DFT results

- YbBr₂ (ytterbium bromide) [Pnnm], (010) surface, 10.1 Å film: hybrid DFT (HSE06) mean nearest-neighbour distance 2.830 Å, extent of the slab's atomic coordinates along the surface normal 9.502 Å, closest atom–atom distance 2.791 Å
- VF₃ (vanadium fluoride) [Pnma]: DFT-PBEsol ΔH_f -2.86 eV per atom; vs experiment: VF3 (R-3c): formation enthalpy = -1263 kJ/mol (quoted experimental enthalpy)
- MgAu2Sn [P4/mmm]: hybrid DFT (HSE06) density of states N(E) averaged over approximately E_F ± 0.4 eV 0.286 states/eV per atom
- intermetallic Y₂RhNiAl [Imm2], (100) surface, 6.2 Å film: hybrid DFT (HSE06) (remark: doubtful: it includes the strain energy of another functional's geometry) surface energy σ 1.43 J/m^2
- AlZnPS [R3m], (112̄0) surface, 5.7 Å film: DFT (r2SCAN) theoretical band-gap energy 1.49 eV
- ordered Cd₀.₇₅Zn₀.₂₅S₀.₇₅Te₀.₂₅ [R3m], (112̄0) surface, 8.3 Å film: DFT-PBEsol ionisation energy 6.05 eV
- Ni₂NdB₂C [I4/mmm], neutral missing neodymium atom, 30-atom cell: DFT-PBEsol avg. 1NN radial relaxation around the defect (+ outward, − inward) 0.034 Å, largest displacement magnitude among host-lattice atoms 0.085 Å
- Cu2SiS3 [Fdd2], Te substituting for S (site 3 of 3), 1 in 12: r2SCAN+D3(BJ)-ATM (remark: doubtful: it includes the strain energy of another functional's geometry) substitution energy 1.28 eV
- LaAgW₂O₈ (lanthanum silver tungsten oxide) [I4̄]: DFT-PBEsol effective mass of electrons 1.32 m_0
- intermetallic Ta₂V₃Sn [P6₃/mmc]: MACE-MPA-0 (machine-learned potential) shear modulus (VRH average) 76.28 GPa, E_Hill 200.9 GPa, C11 279.6 GPa, C12 132.2 GPa, C13 131.1 GPa, C33 297.2 GPa
- NbLaPO [P4/nmm]: DFT (r2SCAN) density of states N(E) averaged over approximately E_F ± 0.2 eV 0.446 states/eV per atom
- Al2Cu [P21/m], (010) surface, 7.0 Å film: DFT-PBEsol surface energy σ 1.17 J/m^2
- geikielite (TiMgO₃) [R3̄], rhodium substitutional on titanium, 1 in 8: DFT-PBEsol net spin magnetic moment per cell 1 μ_B, maximum site-projected spin moment 0.522 μ_B
- Al₄N₃P [Cmc2₁], neutral missing nitrogen atom (site 2 of 2), 48-atom cell: hybrid DFT (HSE06) theoretical maximum gap around the Fermi energy 1.200 eV, theoretical ε(lowest unoccupied) − ε(highest occupied) 1.200 eV, net spin magnetic moment per cell 1 μ_B, maximum site-projected spin moment 0.051 μ_B
- Ru₂LaGeP [I4mm]: OFR2 density of states N(E) averaged over approximately E_F ± 0.2 eV 0.444 states/eV per atom
- Sr3Cu2Ge3 [Cmcm]: DFT-PBEsol Debye temperature from elastic wave velocities 253.6 K